Computed values

PBEsol gives epsilon-Co (P4<sub>1</sub>32) ((110) biaxial strain, ε = -3%) a net spin moment of 1.60 Bohr magnetons per atom. As measured, unstrained Co (phase not stated) has a saturation moment per atom of 1.72 μB (at absolute zero). mBEEF gives GdAg2In (Fm-3m) a net spin moment of 1.82 Bohr magnetons per atom. PBEsol predicts that BaMn2NP (Cmcm) (at 10 GPa) (remark: not the ground state) has a net spin moment of 0.35 Bohr magnetons per atom. PBEsol predicts that Ir<sub>2</sub>Co<sub>2</sub>NiAl<sub>5</sub> (C2/m) has a net spin moment of 0.09 Bohr magnetons per atom. r2SCAN+rVV10 predicts that pyrochlore Lu<sub>2</sub>V<sub>2</sub>O<sub>7</sub> (moments aligned ferromagnetically) has a net spin moment of 0.18 Bohr magnetons per atom. As measured, Lu2V2O7 (Fd-3m) has a net moment of 0.176 μB/atom (at 5 K, by magnetisation measurements, on a polycrystal). PBEsol+SOC gives FeCoNi<sub>6</sub> (P4/mmm) a net spin moment of 1.04 Bohr magnetons per atom. TM gives Co<sub>4</sub>NiAg<sub>3</sub> (R-3m) (in the Co<sub>4</sub>NiCu<sub>3</sub> lattice) a net spin moment of 0.87 Bohr magnetons per atom. HSEsol predicts that UNiSn<sub>5</sub> (P4/mmm) has a net spin moment of 0.38 Bohr magnetons per atom. PBEsol predicts that Co8NiAg (P3m1) (+3% biaxial strain in the (11-20) plane) (remark: doubtful) has a net spin moment of 1.39 Bohr magnetons per atom. PBEsol+SOC predicts that VC (P-6m2) has a net spin moment of 0.32 Bohr magnetons per atom. HSEsol gives IrCoAl<sub>2</sub> (P4/mmm) a net spin moment of 0.10 Bohr magnetons per atom. r²SCAN gives Gd<sub>2</sub>CuO<sub>4</sub> (I4/mmm) a net spin moment of 2.01 Bohr magnetons per atom.